DFT results

At the HSE06 level, Ga₃Al₄P₆As (space group R3m, No. 160) (remark: doubtful: it includes the strain energy of another functional's geometry) shows an energy of formation of -0.63 eV/atom.

At the HSE06 level, KInO2 (space group P63/mmc) (+2% biaxial strain in the (11-20) plane, other dimensions held) (remark: without LO-TO splitting) shows a top optical phonon of 505 cm-1.

At the HSE12s level, YCo₂P₂ (space group I4/mmm, No. 139) shows a lowest optical phonon at the zone centre (negative if imaginary) of 152.8 cm⁻¹.

At the PET-OMat-S (machine-learned potential) level, Li₄Al₃ (space group Immm, No. 71) (remark: without LO-TO splitting) shows a top optical phonon of 373 cm-1.

According to PBEsol, BaPd2Sn2 (space group P-1) has a volume of 24.5 Å³/atom.

According to HSE03, Zr₄GaGeC₂ (space group P6̄m2, No. 187) has a calculated band gap of 0.00 eV.

At the PBEsol level, LiZnPO₄ (space group I4̄, No. 82) (-1% [100] uniaxial strain) shows a calculated smallest direct gap of 5.117 eV.

At the r²SCAN+rVV10 level, theta-MnN (-1.5% [110] uniaxial strain) shows a density of states within about 0.4 eV of the Fermi level of 0.300 states/eV per atom, a largest spin moment on one atom of 3.407 μB, an energy relative to the unstrained cell of 1.845 meV/atom and a uniaxial stress, positive in tension of -4.735 GPa. In experiments on unstrained MnN (theta-MnN, tetragonally distorted NaCl type, I4/mmm), the ordered moment is 3.3 μB (for Mn, 300 K, neutron powder diffraction).

At the HSE06 level, rock salt ScSe (+1% biaxial strain parallel to (001)) shows a lowest optical phonon at the zone centre (negative if imaginary) of 231.3 cm⁻¹.

At the r2SCAN level, CaCu2SiO4 (space group I-42m) shows a density of 4.637 g/cm³, a mean distance to the nearest neighbour of 1.837 Å, a lattice constant a of 5.060 Å, a lattice constant c of 7.253 Å and a mean distance from the O site to its 3 nearest neighbours of 1.912 Å.

According to DD-r²SCANH, HgMg₃Te₂Se₂ (space group Cmm2, No. 35) has a calculated band gap of 2.30 eV.

At the PBEsol level, η-Ti3N2 (space group R-3m) shows a lowest optical phonon at the zone centre (negative if imaginary) of 139.7 cm⁻¹, a resistivity from phonons at 300 K (in the basal plane) of 60.66 μΩ cm, a resistivity from phonons at 300 K (along c) of 40.81 μΩ cm, an electron-phonon coupling constant λ of 0.324 and an electrons' mean free path at 300 K of 4.942 nm.

According to r2SCAN, Mg₃Lu (space group Fm3̄m, No. 225) has a calculated band gap of 0.00 eV.

According to LDA, CuZnGe (space group F-43m) (on the lattice of AuZnGe) has a density of states within about 0.2 eV of the Fermi level of 0.366 states/eV per atom and a mean Fermi velocity of 10.13 10⁵ m/s.

According to r2SCAN, Pt₂Te (space group P6₃/mmc, No. 194) (+1.5% [11̄00] uniaxial strain) has a mean transverse strain of -0.583 %.

At the HSE12s level, 1T-PdSe₂ (space group P3̄m1, No. 164) (at 20 gigapascals) shows a calculated band gap of 0.00 eV. Measurements on PdSe2 (layered pentagonal, Pbca) at ambient pressure find a band gap of 0.5 eV (optical transmission and reflection).

According to PBEsol, zircon LuVO₄ (+2.4% axial strain along [001] at fixed cross-section) has a calculated smallest direct gap of 2.850 eV. In the lab, unstrained LuVO4 (I41/amd) shows a band gap of 3.8 eV (single crystal).

According to SevenNet-0 (machine-learned potential), Ga2AlN3 (space group I-4m2) (-0.75% biaxial strain in the (110) plane) has a volume of 11.3 Å³/atom.

At the PBEsol level, InBiO₄ (space group Cmmm, No. 65) (+0.75% biaxial strain parallel to (001)) shows an energy relative to the unstrained cell of 0.984 meV/atom and a mean in-plane stress, positive in tension of 1.552 GPa.

According to M05, Ba2TiPtO6 (space group Fm-3m) (on the lattice of Ba2ZrPtO6) has a calculated smallest direct gap of 3.427 eV.

According to HSE06, CaRhCoP₂ (space group I4̄m2, No. 119) has a lowest optical phonon at the zone centre (negative if imaginary) of -288.5 cm⁻¹.

At the MVS level, Cu2ZnSiS2Se2 (space group Fmm2) (at 6 GPa) shows a calculated smallest direct gap of 2.034 eV.

At the SCAN+rVV10 level, VInSbF6 (space group P3) shows a mean electron mass of 0.79 m_e.

According to r2SCAN, MoRuIrO6 (space group P3m1) (+1% biaxial strain in the (0001) plane) has a lattice constant a of 3.515 Å, a lattice constant c of 8.243 Å, a density of 9.133 g/cm³, a mean distance to the nearest neighbour of 2.072 Å, a shortest distance from O to its first shell of neighbours of 2.031 Å and a longest distance from O to its first shell of neighbours of 2.484 Å.

According to MACE-MPA-0 (machine-learned potential), VMo (space group Imma, No. 74) (fixed NbMo cell) (remark: without LO-TO splitting) has a top optical phonon of 206 cm-1.

According to vdW-DF-cx, YTaGe (space group P4/nmm, No. 129) (fixed YZrGe cell) has a calculated band gap of 0.00 eV.

At the rVV10 level, TiSn₂S₆ (space group P3̄1m, No. 162) shows an elastic constant C44 of 9.45 GPa and a Poisson's ratio (Hill average) of 0.284.

At the PET-MAD-S 1.6 (machine-learned potential) level, MgZn₂S₂Te (space group Imm2, No. 44) shows an energy of formation of -1.01 eV/atom.

According to PBEsol, ScPt2Zn3 (space group Cmmm) has a volume of 15.9 Å³/atom.

At the r2SCAN level, Mo₃WO₁₂ (space group Cm, No. 8) shows a lowest optical phonon at the zone centre (negative if imaginary) of -60.43 cm⁻¹, a mean electronic relative permittivity of 5.132 and a long-wavelength refractive index (mean over directions) of 2.265.

According to PBEsol, Ti₆CSb (space group R3̄, No. 148) has a density of states within about 0.2 eV of the Fermi level of 0.710 states/eV per atom, a shear modulus (Hill average) of 73.90 GPa, a Young's modulus (Hill average) of 186.8 GPa, an elastic constant C11 of 230.1 GPa, an elastic constant C12 of 65.96 GPa and an elastic constant C13 of 90.00 GPa.

According to HSE06, Nb₆SnBi (space group Pm3̄, No. 200) (remark: without LO-TO splitting) has a top optical phonon of 228 cm-1.